r2SCAN meta-GGA run on ScCu4Sn in F-43m finished: E_f = -0.2 eV/atom
r2SCAN meta-GGA run on BaAu in Pnma finished: E_f = -0.8 eV/atom
r2SCAN+U run on Ba1 F7 Mo1 in P2_1/c finished: E_f = -3.2 eV/atom
r2SCAN meta-GGA run on Fe4 Pt1 in R-3m finished: E_f = -0.2 eV/atom
r2SCAN meta-GGA run on Ag1 Cu1 I2 in I-42d finished: E_f = -0.2 eV/atom
r2SCAN meta-GGA run on Ba1 F6 K1 Li1 Zn1 in F-43m finished: E_f = -3.3 eV/atom
r2SCAN meta-GGA run on As1 Fe1 Pd5 in P4/mmm finished: E_f = -0.3 eV/atom
r2SCAN meta-GGA run on Ba2 Nb5 O9 in P4/mmm finished: E_f = -2.8 eV/atom
r2SCAN meta-GGA run on Ga1 Sb3 Zr5 in P6_3/mcm finished: E_f = -0.9 eV/atom
r2SCAN meta-GGA run on Li3Ho5S8 in I4/mmm finished: E_f = -2.2 eV/atom
r2SCAN+rVV10 run on Al2 Ca5 Sb6 in Pbam finished: E_f = -0.9 eV/atom
r2SCAN+rVV10 run on O5 V2 in C2/m finished: E_f = -2.5 eV/atom; vs experiment: O5 V2 (Pmmn): formation enthalpy -373 kcal/mol (298 K)
r2SCAN meta-GGA run on Al1 Ho1 Ni1 in P-62m finished: E_f = -0.6 eV/atom
r2SCAN+D4 run on H2 S5 in C2/c finished: E_f = 0.0 eV/atom
r2SCAN meta-GGA run on Pd3 Si5 Sr2 in Ibam finished: E_f = -0.7 eV/atom
r2SCAN+U run on Mn2 O15 P5 in P2/c finished: E_f = -2.3 eV/atom
r2SCAN+rVV10 run on Bi4 Ge1 Te7 in P-3m1 finished: E_f = -0.2 eV/atom; vs experiment: formation enthalpy -191 kJ/mol (quantitative DTA)
r2SCAN meta-GGA run on Mg4 S1 Se3 in R3m finished: E_f = -1.5 eV/atom
r2SCAN meta-GGA run on double perovskite Ca2NiWO6 finished: E_f = -2.6 eV/atom
r2SCAN meta-GGA run on BaSiF6 in R-3m finished: E_f = -3.8 eV/atom; vs experiment: formation enthalpy -677.42 kcal/mol, or -3.672 eV/atom
r2SCAN meta-GGA run on Bi2 Fe1 O6 in P321 finished: E_f = -1.2 eV/atom
r2SCAN meta-GGA run on N5 Sc4 Ti1 in I4/mmm finished: E_f = -2.1 eV/atom
r2SCAN meta-GGA run on Cu3 O4 P1 in P-3m1 finished: E_f = -1.3 eV/atom
r2SCAN+rVV10 run on Ba1 P3 in C2/m finished: E_f = -0.8 eV/atom